{"formula": "monoclinic BaSr2MnCl8", "sg": "P2/m, no. 10", "xc": "r2SCAN+U+rVV10", "site moments (Mn) [μB]": 4.53}
{"formula": "VNi9Si2", "sg": "P4/mmm", "xc": "r²SCAN", "site moments (V) [μB]": 0.23}
{"formula": "monoclinic Ag3Mn2Cl8", "sg": "C2/m, no. 12", "xc": "r2SCAN+U+rVV10", "site moments (Mn) [μB]": 4.39}
{"formula": "MnCo5Ga4", "sg": "P4/mmm", "xc": "r²SCAN", "site moments (Mn) [μB]": 3.30}
{"formula": "orthorhombic LaCo2Ni3", "sg": "Pmma, no. 51", "xc": "r²SCAN", "site moments (La) [μB]": -0.16, "site moments (Co) [μB]": 1.74}
{"formula": "UAuSb2", "sg": "P4/nmm", "xc": "r²SCAN", "site moments (U) [μB]": 2.54}
{"formula": "Rb2PuSi3O9", "sg": "P63/m", "xc": "r2SCAN+U", "site moments (Pu) [μB]": 3.57}
{"formula": "monoclinic Zn2NiSeO6", "sg": "C2/c, no. 15", "xc": "r2SCAN+U", "site moments (Ni) [μB]": 1.68}
{"formula": "Mg2Sc3TiS8", "sg": "R-3m", "xc": "r²SCAN", "site moments (Ti) [μB]": 0.78}
{"formula": "tetragonal Tl2VCl6", "sg": "I4/mmm, no. 139", "xc": "r2SCAN+U+rVV10", "site moments (V) [μB]": 0.98}
{"formula": "NbNi8RhAl2", "sg": "P4/mmm", "xc": "r²SCAN", "site moments (Nb) [μB]": -0.06, "site moments (Rh) [μB]": 0.05}
{"formula": "tetragonal V5W4Fe", "sg": "P4/mmm, no. 123", "xc": "r²SCAN", "site moments (Fe) [μB]": 2.40}
{"formula": "Pu(SeO3)2", "sg": "P21/c", "xc": "r²SCAN", "site moments (Pu) [μB]": 3.57}
{"formula": "cubic BaSr7Fe8O24", "sg": "Pm-3m, no. 221", "xc": "r2SCAN+U", "site moments (Fe) [μB]": 3.50}
{"formula": "BaPuTi2O6", "sg": "P4/mmm", "xc": "r2SCAN+U", "site moments (Pu) [μB]": 4.80, "site moments (Ti) [μB]": 0.32}
{"formula": "CsCuICl6", "sg": "P1", "xc": "r2SCAN+rVV10", "site moments (Cu) [μB]": 0.55}
{"formula": "cubic K2NaMgF6", "sg": "Fm-3m, no. 225", "xc": "r²SCAN", "site moments (F) [μB]": 0.16}
{"formula": "monoclinic Cs5PuO6", "sg": "C2/m, no. 12", "xc": "r²SCAN", "site moments (Pu) [μB]": 1.21}
{"formula": "orthorhombic CuZnRhO4", "sg": "Imma, no. 74", "xc": "r2SCAN+U", "site moments (Cu) [μB]": 0.63, "site moments (Rh) [μB]": -0.43}
{"formula": "orthorhombic Gd2OsB6", "sg": "Pbam, no. 55", "xc": "r²SCAN", "site moments (Os) [μB]": -0.05}
{"formula": "rhombohedral SrPa(BO3)2", "sg": "R-3, no. 148", "xc": "r²SCAN", "site moments (Pa) [μB]": 0.81}
{"formula": "triclinic EuCuP2O7", "sg": "P-1, no. 2", "xc": "r²SCAN", "site moments (Eu) [μB]": 6.42, "site moments (Cu) [μB]": -0.47}
{"formula": "V3Mn2Ru", "sg": "P4/mmm", "xc": "r²SCAN", "site moments (Mn) [μB]": 2.79, "site moments (Ru) [μB]": 0.52}
{"formula": "quaternary Heusler MnFeCoSi", "experiment": "ordered moment 2.22 μB (polycrystal, for Mn, 295 K, XMCD sum rules), ordered moment 0.72 μB (polycrystal, for Fe, 295 K, XMCD sum rules), ordered moment 0.88 μB (polycrystal, for Co, 295 K, XMCD sum rules)", "xc": "r²SCAN", "site moments (Mn) [μB]": 2.82, "site moments (Fe) [μB]": 0.38, "site moments (Co) [μB]": 1.00, "site moments (Si) [μB]": -0.05}